Calculated properties

At the r2SCAN level, S substituting for N (site 4 of 4) in α-Si3N4 (P31c) (1 in 16) shows a M_tot per cell of 1 μ_B and a largest atomic spin magnetic moment of 0.076 μ_B.
In experiments on Sb (R-3m), the volume is 29.96 Å³/atom (4 K, diffraction). According to PET-MAD-S 1.6 (machine-learned potential), A7 Sb has an atomic volume of 31.7 Å³ per atom.